[DFT (r2SCAN)] WMn₅Al₆Si₆ (P4mm, tetragonal): bulk modulus = 187 GPa
[DFT (r2SCAN)] B3O3N (P63/mmc): shear modulus = 63 GPa, Young's modulus = 156 GPa
[DFT (PBEsol)] Mo₁₂Fe₁₂C₅ (F-43m, cubic): net moment = 0.00 μB per atom
[hybrid DFT (HSE06)] RuB4 (P42/nmc): computed least direct gap = 2.51 eV, computed band gap with spin-orbit coupling = 2.38 eV
[DFT (r2SCAN)] hexagonal MnNiGe (P6₃/mmc, hexagonal), (10-12) facet: surface energy = 1.18 J/m²
[DFT (r2SCAN)] La3Mg4Sb5O21 (P1), (111) surface: surface energy = 1.43 J/m²
[DFT (r2SCAN)] YCoHfN₃ (Pmmn, orthorhombic): energy of formation = -1.39 eV per atom
[DFT (r2SCAN)] γ-Nb₄N₃ (I4/mmm, tetragonal): volume = 11.9 Å³ per atom
[DFT (PBEsol)] AcCoNi₂ (R-3m, rhombohedral), (10-14) facet: surface energy = 1.40 J/m²
[r2SCAN+rVV10] RuIrTeO₆ (P2₁, monoclinic): energy of formation = -1.08 eV per atom
[DFT (r2SCAN)] As₄Te₄ (P2₁/c, monoclinic): net moment = 0.00 μB per atom
[DFT (r2SCAN)] Ag₂CdGeO₄ (Pc, monoclinic): volume = 14.9 Å³ per atom
[r2SCAN+rVV10] TlFeTe2 (I-4m2): shear modulus = 11 GPa, Young's modulus = 31 GPa
[DFT (r2SCAN)] rock-salt lanthanum monoantimonide (Fm-3m, cubic): energy given off on taking up N2 = 0.51 eV per molecule, mass that the first step takes up as N2 = 2.0 %
[DFT (r2SCAN)] AgZn₅C₃ (P3m1, trigonal): net moment = 0.00 μB per atom
[r2SCAN+U] KFeSiO₄ (P2₁/c, monoclinic): energy of formation = -2.43 eV per atom
[DFT (r2SCAN)] Nb₄Mn₂Be₅Si (Amm2, orthorhombic): energy of formation = -0.27 eV per atom
[DFT (r2SCAN)] CoPd2Cu (P-6m2): volume = 13.3 Å³ per atom
[r2SCAN+DMFT at 600 K with a fixed double counting, paramagnetic] VMn₃C (Pm-3m, cubic), double counting: fixed, bands: r2scan, kelvin: 600: paramagnet's gap by DMFT = 0.0 eV, largest instantaneous local moment along one axis by DMFT = 2.21 μB
[r2SCAN+rVV10] Ir₃BSb (P-1, triclinic): energy of formation = -0.13 eV per atom
[DFT (r2SCAN)] CaCdVO₃Te (P2₁, monoclinic): energy of formation = -2.26 eV per atom
[r2SCAN linear response, Monte Carlo] La2Cu2O5 (Pbam): Néel temperature by linear response = 245 K [observed: Néel temperature 120 K (by NMR and muon spin relaxation)]
[r2SCAN+rVV10] Bi₂IrO₅ (Immm, orthorhombic): density = 10.60 g/cm³, energy above competing phases = 32 meV/atom, cohesive energy = 4.56 eV/atom, states at Fermi level = 0.07 per eV per atom
[r2SCAN+rVV10] Ta3Te5 (P63/mmc): energy of formation = -0.27 eV per atom